Calculated properties

With HSE06, we obtain for AlGaSb2 in #115 a calculated least direct gap of 1.26 eV. With r2SCANh, we obtain for Ga4GeTe4 in #82 a calculated least direct gap of 1.82 eV, a calculated band gap with spin-orbit coupling of 1.56 eV, a density of 5.44 g/cm³ and an energy above competing phases of 23 meV/atom. With HSE06, we obtain for MgNb2O4 in Pnnm a calculated least direct gap of 2.26 eV. Calculations on AlBCaO4 in #66 with HSE06 yield a calculated least direct gap of 6.30 eV. With HSE06, we obtain for O17TiV6 in #12 a calculated least direct gap of 3.93 eV. Calculations on B8 magnesium telluride with HSEsol yield a calculated least direct gap of 2.85 eV, a calculated band gap with spin-orbit coupling of 1.23 eV, a density of 4.93 g/cm³ and an energy above competing phases of 10 meV/atom. In the lab, MgTe (F-43m) shows a band gap of 3.5 eV (quoted in the Experimental column of Table 1) and a band gap of 3.6 eV. In the lab, MgTe (wurtzite, P63mc) shows a density of 3.85 g/cm³. With HSE06, we obtain for Ga3InO6 in #8 a calculated least direct gap of 3.61 eV. Experiment gives In0.5Ga1.5O3 (alloy, monoclinic beta-Ga2O3 type (dominant), C2/m) a band gap of 4.55 eV (film). Calculations on LiO3Pa in #63 with HSE06 yield a calculated least direct gap of 4.49 eV. With r2SCAN+U, we obtain for Cr3CsNi2O12Tl in #198 a calculated least direct gap of 2.83 eV. Calculations on TlScSe2 in R-3m with HSE06 yield a calculated least direct gap of 1.95 eV and a calculated band gap with spin-orbit coupling of 0.89 eV. Calculations on Al5Ga3O12 in #146 with HSE06 yield a calculated least direct gap of 6.43 eV, a calculated band gap with spin-orbit coupling of 6.36 eV, a density of 5.01 g/cm³ and an energy above competing phases of 19 meV/atom. Calculations on KSrBiTeO6 in P-1 with HSE06 yield a calculated least direct gap of 3.45 eV.